Simulation summary

We ran rigid-ion Morse (force field) on MgZnGeO4 (Imma) and found that its K0 is 177 GPa.
When Co3NiCu (Imm2) is calculated with EAM (force field), the K0 is 167 GPa.
When Rh2SbSe8 (P-1) is calculated with PBE, the K0 is 55 GPa.
When VCrF6 (R-3) is calculated with CHGNet 0.3.0 (machine-learned potential), the K0 is 29 GPa.
When Li5Al4 (P-3m1) is calculated with SevenNet-0 (machine-learned potential), the K0 is 39 GPa.
We ran PBEsol on GaAlAsSb (P3m1) and found that its K0 is 61 GPa.
We ran PBE+D3 on HgTe (mercuric telluride) (F-43m) and found that its K0 is 39 GPa. As measured, it has a bulk modulus of 42.2 GPa (quoted from Landolt-Börnstein).
We ran MACE-MPA-0 (machine-learned potential) on TiNbSi4 (F222) and found that its K0 is 183 GPa.
We ran PBE on MgZn2S2Se (I-4m2) and found that its K0 is 61 GPa.
When Ca2BrCl3 (Pm) is calculated with PET-OMat-S (machine-learned potential), the K0 is 30 GPa.
When InGa5Al2P6Sb2 (Fmm2) is calculated with GFN1-xTB (tight binding), the K0 is 68 GPa.
We ran SevenNet-0 (machine-learned potential) on Fe4Ni (Fmmm) and found that its K0 is 70 GPa. In experiments on Fe0.8Ni0.2 (alloy, ε (hcp), P63/mmc), the bulk modulus is 171.8 GPa (high-pressure phase, extrapolated to zero pressure, diamond-anvil XRD).
When CoAgGe2 (Pmc21) is calculated with PET-OMat-S (machine-learned potential), the K0 is 93 GPa.
When MgIn2TiN4 (P-6m2) is calculated with PET-OMat-S (machine-learned potential), the K0 is 137 GPa.
When Al4GaB7N12 (P3m1) is calculated with PBEsol, the K0 is 268 GPa.
We ran PET-OMat-S (machine-learned potential) on Na2MgMn3O8 (R-3m) and found that its K0 is 111 GPa.